Simulation summary

r²SCAN gives Ca<sub>3</sub>AlN<sub>3</sub> in P4/mmm (uniaxial strain ε = +2% along [001]) a mean transverse strain of -0.543 %.
DFT-LDA predicts that Ba<sub>2</sub>MgSeO<sub>6</sub> in Fm-3m has an elastic constant C44 of 113.4 GPa, a Poisson's ratio (Hill average) of 0.243, a longitudinal speed of sound in a polycrystal of 6.315 km/s, a transverse speed of sound in a polycrystal of 3.681 km/s and an elastic Debye temperature of 528.1 K.
DFT-LDA predicts that InGaAl3Sb5 in R3m has a formation energy of -0.16 eV/atom.
PBEsol+DMFT gives Sr<sub>3</sub>Mg<sub>2</sub>CoO<sub>6</sub> in C2 a largest lasting moment of a d shell in the paramagnet of 2.842 μB and a largest instantaneous moment of a d shell of 2.873 μB.
evGW@r2SCAN gives BiSBr (bismuth sulfobromide) in P2<sub>1</sub>/m ((100) biaxial strain, ε = +0.8%) a theoretical band gap of 2.64 eV. When unstrained BiSBr (Pnma) is measured, the band gap is 1.95 eV (experimental value quoted from Springer Materials).
HSE gives LaCoP in I4<sub>1</sub>md (+1.6% equibiaxial strain in (001), other strain components zero) a theoretical band gap of 0.00 eV.
HSE gives Ba<sub>2</sub>AsCl in P4/mmm a theoretical band gap of 0.40 eV.
TPSS predicts that Ga<sub>3</sub>NPSb in P3m1 (remark: doubtful: it includes the strain energy of another functional's geometry) has a formation energy of 0.01 eV/atom.